We ran MACE-MPA-0 (machine-learned potential) on BaSrHfPbO6 in Pmm2 and found that its lowest optical-branch frequency at the BZ center (negative for an imaginary mode) is -95.38 cm⁻¹.
When montroydite (mercuric oxide) (+1.5% shear deformation between [001] and [100]) is calculated with MACE-MPA-0+D3(BJ) (machine-learned potential), the strain energy per atom is 0.098 meV per atom and the shear stress component is 0.124 GPa.
We ran SevenNet-0 (machine-learned potential) on CoNiB in Fmmm (ε_biax = -2.4% in the (100) plane) and found that its strain energy per atom is 11.48 meV per atom and its mean biaxial stress (tension positive) is -9.103 GPa.
When MgCdZn2O4 in Amm2 is calculated with MACE-MPA-0+D3(BJ) (machine-learned potential) (remark: without LO-TO splitting), the highest optical phonon frequency at Γ is 565 cm⁻¹.
When WMo3Se4Te4 in P-6m2 (+2% biaxial strain parallel to (0001), zero out-of-plane strain) is calculated with rev-vdW-DF2, the mean nearest-neighbor separation is 2.641 Å, the smallest first-neighbour distance of selenium is 2.573 Å and the longest center-to-vertex distance in the Se coordination polyhedron is 2.582 Å.
When fcc ruthenium is calculated with LDA, the D(E) averaged from about 0.2 eV below to about 0.2 eV above E_F is 1.027 states/eV per atom and the ⟨v_F⟩ is 7.089 10⁵ m/s.
We ran PBEsol on CoPt3Ni4Si8 in Cm and found that its volume per atom is 13 A^3/atom.
We ran LDA on a sheet of Ga6Se5S and found that its ionization potential (IP) is 6.0 eV.
When MgMn5Ir2 in Amm2 is calculated with PBE (remark: doubtful), the unit cell dimension a is 4.307 Å, the b-axis length is 5.305 Å, the c-axis length is 9.341 Å, the volumetric mass density is 10.63 g/cm3 and the mean nearest-neighbor separation is 2.588 Å.
When SnSi4C5 in R3m (ε_biax = -0.5% in the (0001) plane) is calculated with PBE, the conduction-band effective mass is 0.39 m_e.
When Zn5HgS6 in P3m1 is calculated with GLLB-SC, the conduction-band effective mass is 0.20 m_e.
We ran PET-OMat-S (machine-learned potential) on Zr3Ta3Ga4 in Amm2 (+0.8% biaxial strain in the (001) plane) and found that its strain energy per atom is 1.924 meV per atom and its mean biaxial stress (tension positive) is 2.066 GPa.
When monoclinic hafnium oxide is calculated with PBE, the calculated electronic band gap is 4.1 eV. Experiment gives HfO2 (P21/c) a band gap of 5.9 eV.
When GeSi2 in I-4m2 (+1% strain applied along the [001] axis) is calculated with PBE, the unit cell dimension a is 3.919 Å, the c-axis length is 16.80 Å, the volumetric mass density is 3.315 g/cm3, the mean nearest-neighbor separation is 2.401 Å, the smallest first-neighbour distance of silicon is 2.384 Å and the longest center-to-vertex distance in the Si coordination polyhedron is 2.423 Å.
We ran PBEsol on platinum (Pt) in Im-3m and found that its D(E) averaged from about 0.2 eV below to about 0.2 eV above E_F is 0.996 states/eV per atom and its ⟨v_F⟩ is 6.613 10⁵ m/s.
When ditungsten nitride (W2N) in P42/mnm (same cell size and shape as Ti2N) is calculated with PBE, the D(E) averaged from about 0.2 eV below to about 0.2 eV above E_F is 0.567 states/eV per atom.